First-principles data

When Nb3Pb (Pm-3n) is measured, the formation enthalpy is -41.6 kJ/mol (high-temperature direct synthesis calorimetry). We ran optB88-vdW on A15 Nb$_{3}$Pb (space group Pm$\bar{3}$n) and found that its enthalpy of formation is 0.13 eV per atom.